VASP (LDA) gives Ge knocked out of GaSb at −2.5% strain an activation energy for return of 0.799 eV and a relaxation volume of the pair of -16.6 Å^3.
DFT-r2SCAN predicts that Na7O2Cl3 (Immm, #71) has a volume per atom of 18.6 Å3/atom.
DFT-r2SCAN predicts that a neutral B-site vacancy in calcite-type AlBO3 (B-rich chemical potentials) has a defect formation energy of 10.69 eV.
DFT-r2SCAN gives MgPoO3 (R-3, #148) a density of 7.26 g cm⁻³, an energy above the convex hull of competing phases of 101 meV per atom and an E_coh of 4.23 eV per atom.
DFT-r2SCAN predicts that LaHfTa5Mo3 (Cmcm, #63) has an E_form of -0.08 eV per atom.
DFT-PBE gives HfN on 2.4 nm HfO2 and 0.5 nm SiO2, cap plane with 1 Al, oxygen plane with 2 C and 1 N a work of separation per unit area of 7.84 J/m².
HSE06, with the vacuum from r²SCAN+rVV10 gives the (110) facet of PbReO4Cl (Pmn2_1, #31) an IP (HSE06) of 9.24 eV and a HSE06 electron affinity of the most stable surface of 4.55 eV.
DFT-r2SCAN gives YBiF6 (Pmn21) an E_ST (hole) of 1.05 eV and a STH level depth of 2.44 eV.
DFT-r2SCAN gives Cs2S2O6 (P6_3mc, #186) a STH level depth of 2.89 eV and an E_ST (hole) of 1.20 eV.
r²SCAN+rVV10 gives Tl2SnCl4F2 (C2/m, #12) an effective hole mass m_h* along the direction of largest mass of 1.23 m_0, a VB1–VB2 splitting at the VBM of 0.14 eV, a smallest splitting between the lowest and next conduction bands near the conduction band minimum of 2.68 eV and a minimum energy spacing between the highest and second-highest valence bands near the band edge of 0.10 eV.
r²SCAN+rVV10 predicts that TlCuHfSe3 (Cmcm) has an E_form of -0.99 eV per atom.
r²SCAN+rVV10 predicts that RbNa2Bi (Fm-3m, #225) has a volume per atom of 31.4 Å3/atom.
effective-mass theory with HSE06 parameters and dopant level predicts that silicon containing 1×10¹⁷ gallium atoms per cubic centimeter at a strain of +0.3% has an impurity binding energy of 46.5 meV and a r.m.s. radius of 2.39 nm.
DFT-HSE06 gives In2Te3 (Cc, #9) a calculated bandgap of 1.31 eV. In experiments on In2Te3 (α, F-43m), the band gap is 1.12 eV (thermal gap, Hall effect).
VASP (RPBE) predicts that Pt3Sn/Pt(111) under +1.5% strain at 150 °C has a minimum site-exchange energy with the second layer of 0.23 eV, a desorption T of 368 K and a CO surface coverage of 0.27 ML.
DFT-r2SCAN predicts that TlZnP3O9 (P-6c2, #188) has an E_ST (hole) of 0.81 eV and a STH level depth of 2.10 eV.
DFT-PBE predicts that CaAgSb (Pnma, #62) has an E_form of -0.70 eV per atom.
r²SCAN+rVV10 predicts that MgSnI4 (C2/m) has a magnetic moment of 0.00 Bohr magnetons per atom.
DFT-r2SCAN gives SbAsO4 (P21/m) a density of 4.72 g cm⁻³, an energy above the convex hull of competing phases of 22 meV per atom and an E_coh of 4.13 eV per atom.
DFT-r2SCAN predicts that YNi4As2 (P42/mnm) has a density of 8.10 g cm⁻³, an energy above the convex hull of competing phases of 4 meV per atom, an E_coh of 4.71 eV per atom and a total density of states (TDOS) at E_F of 0.73 per eV per atom.
DFT-PBE gives La3Pb (Pm-3m, #221) a calculated bandgap of 0.00 eV.
DFT-PBEsol gives ⅔ CN + ⅓ As on the Si face of 3C-SiC(111) at −0.5% strain a grafting energy E_graft of 0.529 eV per site.
PET-MAD, on a structure that it relaxed and DFT didn't predicts that the (110) facet of Nb5As4 (I4/m, #87) has an E_ads(H) (MLIP relaxation and energy) of -0.17 eV.
DFT-PBE predicts that Zr2Fe (I4/mcm, #140) has a volume per atom of 18.7 Å3/atom. Measurements on it find a volume of 19.01 Å³/atom (diffraction).